rVV10 predicts that Cr1 Mo3 O12 (Pm) (+1% uniaxial strain along [010]) (remark: doubtful) has a smallest first-neighbour distance of oxygen of 1.579 Å.
DFT-LDA gives Ba3Au2 (R-3) (+2% biaxial strain in the (0001) plane, other dimensions held) a DOS within ~0.4 eV of E$_F$ of 0.845 states/eV per atom.
PET-OMat-S (machine-learned potential) gives Cd1 Ga2 S4 (Fd$\bar{3}$m) (remark: without LO-TO splitting) a highest phonon wavenumber at q = 0 (without LO–TO splitting) of 371 cm-1. In the lab, Cd1 Ga2 S4 (I-4) shows a highest zone-centre phonon of 367 cm⁻¹ (infrared reflectivity).
SCAN predicts that NaLi2CuTiSe4 (P-42m) (at 2 GPa) has a theoretical band gap of 1.78 eV.